Calculated properties

tetragonal silver indium selenide, substitutional Nb on the In site, 1/8 substitution
functional: PBE0
remark: doubtful
calculated widest gap near the Fermi level: 1.067 eV
experiment: undoped AgInSe2 (chalcopyrite, I-42d): band gap = 1.2 eV (direct)

FeAs$_2$O [Pmc2$_1$, #26]
functional: r2SCAN+rVV10
calculated widest gap near the Fermi level: 0.481 eV
calculated gap between filled and empty levels: 0.481 eV

GaAl2BAs4 [R3m], Ge substituting for Ga, 1 in 4
functional: r2SCAN+D3(BJ)
calculated widest gap near the Fermi level: 0.632 eV
calculated gap between filled and empty levels: 0.000 eV

ordered TiPtGe$_{0.5}$Si$_{0.5}$ [Pm, #6], substitutional Sb on the Si site (site 3 of 4), 1/8 substitution
functional: MS1
calculated widest gap near the Fermi level: 1.136 eV
calculated gap between filled and empty levels: 0.000 eV

Ga6P3As2Sb [Pmm2], neutral Ga vacancy (site 3 of 6), 24-atom cell
functional: DSH
remark: doubtful: the moment doesn't fit the electron count, so bands are partly filled on this k-mesh
calculated widest gap near the Fermi level: 0.569 eV
calculated gap between filled and empty levels: 0.000 eV
net spin moment of the cell: 0.750 μB
largest spin moment on one atom: 0.133 μB

hafnium germanate [P2$_1$2$_1$2, #18], neutral Ge on the Hf site, supercell size: 24 atoms
functional: PBEsol
calculated widest gap near the Fermi level: 2.361 eV
calculated gap between filled and empty levels: 2.361 eV

InGa3Al3Sb7 [P1], neutral O interstitial, 28-atom cell
functional: LDA
calculated widest gap near the Fermi level: 0.532 eV
calculated gap between filled and empty levels: 0.532 eV

fergusonite yttrium niobate [C2/c, #15]
functional: r²SCAN
calculated widest gap near the Fermi level: 4.097 eV
calculated gap between filled and empty levels: 4.097 eV
experiment: band gap = 4.55 eV (monoclinic fergusonite, powder, UV-vis diffuse reflectance)

KZnP [P6$_3$/mmc, #194], substitutional Se on the P site, 1/8 substitution
functional: RS-DDH
calculated widest gap near the Fermi level: 1.011 eV
calculated gap between filled and empty levels: 0.000 eV

Al$_3$PAsSb [C222$_1$, #20], substitutional Ga on the Al site (next to 2 P and 2 Sb), 1/12 substitution
functional: HSE06
calculated widest gap near the Fermi level: 1.848 eV
calculated gap between filled and empty levels: 1.848 eV

Ba$_2$LaCu$_5$S$_6$ [C2/m, #12], neutral Cu monovacancy (next to 1 Cu and 4 S), supercell size: 42 atoms
functional: PBEsol
remark: doubtful: a label or description may not fit the structure that was computed
calculated widest gap near the Fermi level: 0.803 eV

BaTiV2O8 [C2/m]
functional: LDA+U
calculated widest gap near the Fermi level: 2.614 eV
calculated gap between filled and empty levels: 2.614 eV

K$_3$TaNb$_2$O$_9$ [Pm, #6], substitutional Sr on the K site (site 3 of 3), 1/6 substitution
functional: HSE06
calculated widest gap near the Fermi level: 2.679 eV
calculated gap between filled and empty levels: 0.000 eV

MgO$_8$Cl$_2$ [P2$_1$/c, #14]
functional: DSH
calculated widest gap near the Fermi level: 11.38 eV
calculated gap between filled and empty levels: 11.38 eV

Ga$_2$S$_2$Te [I4$_1$md, #109]
functional: DD-RSH-CAM
calculated widest gap near the Fermi level: 3.558 eV
calculated gap between filled and empty levels: 3.558 eV

Rb3Na2AuSb2 [R-3m], Sn substituting for Sb, 1 in 8
functional: PBEsol
calculated widest gap near the Fermi level: 0.515 eV
calculated gap between filled and empty levels: 0.000 eV